First-principles data

DFT-PBEsol predicts that CuCo3Al2 (P4/mmm) has a softest optical mode frequency at q = 0 (negative if unstable) of 161.0 cm⁻¹.
DFT-PBEsol gives Sc₄TeSe₅ (#5) (+3.6% uniaxial deformation along [100]) a hole eff. mass (directional harmonic avg.) of 0.300 m0, an elastic strain energy of 6.146 meV/atom and a uniaxial normal stress (compression negative) of 2.274 GPa.
r²SCAN+rVV10 gives NbMnRuGa (#216) (-4.5% (001) biaxial strain) a calculated E_gap of 0.0 eV.
DFT (LDA) gives Ir8Ge (I4/mmm) (+3% biaxial strain in the (110) plane) a density of states within about 0.2 eV of the Fermi energy of 1.132 states/eV per atom.
LDA (VWN) gives anti-ThCr2Si2-type Gd₂BiO₂ a net magnetic moment μ of 2.8 μ_B/atom.
PET-OMAD-S (machine-learned potential) gives Mg7S2Se2Te3 (R3m) (-2.25% biaxial strain in the (11-20) plane) a volume of 27 Å^3/atom.
DFT (LDA) predicts that Sc₂Rh₄ZnPb (#166) has a density of states within about 0.2 eV of the Fermi energy of 0.264 states/eV per atom.
DFT-PBEsol gives Ce₂Ir₃PdSi₄ (#115) a volume of 17 Å^3/atom.
DFT (r2SCAN) predicts that VPO5 (P42/mbc) (-1% uniaxial strain along [001]) (remark: without LO-TO splitting) has a highest Γ-point phonon frequency of 1212 cm⁻¹.
PET-OMat-S (machine-learned potential) predicts that Zn3Hg2S4Se (I-4m2) (remark: without LO-TO splitting) has a highest Γ-point phonon frequency of 295 cm⁻¹.
SCAN predicts that BaVNiP2 (I-4m2) (+2% biaxial strain in the (001) plane, other dimensions held) has a net magnetic moment μ of 0.2 μ_B/atom.
PBEsol+SOC predicts that CuP₂CrSe₆ (#5) has a largest on-site spin moment of 2.902 Bohr magnetons and a largest single-atom μ_orb (magnitude) of 0.008 Bohr magnetons.
DFT-PBEsol predicts that ThSnTe3 (P21/m) has a hole eff. mass (directional harmonic avg.) of 0.198 m0, an isotropic shear modulus μ (Hill approximation) of 24.01 GPa, an E_VRH of 59.67 GPa, a polycrystalline Poisson's ratio ν (Hill average) of 0.243 and a longitudinal sound velocity vl (polycrystalline) of 3.074 km s⁻¹.
DFT (r2SCAN) predicts that Li₄CdN₂ (#12) has a hole eff. mass (directional harmonic avg.) of 1.208 m0 and a median of the energy distribution of optical transitions of 3.980 eV.
GW (G₀W₀@r²SCAN) gives Ca₂ScAsO₆ (#225) a calculated E_gap of 6.5 eV.
hybrid DFT (HSE06) predicts that Sr₄SnGeO₈ (#65) has a calculated lowest direct bandgap of 4.466 eV.
When Mn3Si2Te6 (trigonal, P-31c) at ambient pressure is measured, a = 7.035, c = 14.243 Å (300 K, synchrotron powder XRD). DFT-PBEsol gives Mn3Si2Te6 (P-31c) (at 4.5 GPa) (remark: not the ground state) a unit-cell edge length a of 6.931 Å, a c of 11.52 Å, a theoretical density of 6.838 g/cc, an avg. NN distance rNN of 2.519 Å, a shortest Mn nearest-neighbour distance of 2.662 Å and a distance from manganese to the furthest atom in its first coordination sphere of 2.746 Å.
hybrid DFT (HSE06) predicts that NiCo₂Pd (#156) (remark: doubtful: it includes the strain energy of another functional's geometry) has an enthalpy of formation of -0.1 eV atom⁻¹.
DFT (r2SCAN) predicts that CoAg₄Cu₃ (#156) (ε_biax = +1.5% in the (101̄0) plane, all other strains zero) has an avg. NN distance rNN of 2.696 Å, a shortest Co nearest-neighbour distance of 2.760 Å and a distance from cobalt to the furthest atom in its first coordination sphere of 2.791 Å.
MACE-MPA-0 (machine-learned potential) predicts that Mn₃Fe₉Co₂Ni (#8) has an enthalpy of formation of 0.1 eV atom⁻¹.
hybrid DFT (HSE06) predicts that Y6ScInN8 (P2/m) (-1.5% biaxial strain in the (100) plane, other dimensions held) has a calculated E_gap of 1.4 eV.
DFT (r2SCAN) predicts that MnFeNi₄Ga₂ (#123) (+2% uniaxial deformation along [001]) has a strain averaged over the two transverse directions of -0.865 %.
DFT-PBEsol predicts that Cs₂PbF₆ (#225) has an electron effective mass m* of 1.10 m0.
MACE-MPA-0 (machine-learned potential) predicts that ScNb₂O₆ (#14) has a softest optical mode frequency at q = 0 (negative if unstable) of 67.88 cm⁻¹.